Benchmark for C5H8Cl3GaN2 (C2/c)

### Volume
| source | value | notes |
|---|---|---|
| r2SCAN+rVV10 | 12.46 Å³/atom | calculated |
| experiment | 12.89 Å³/atom | 100 K, diffraction |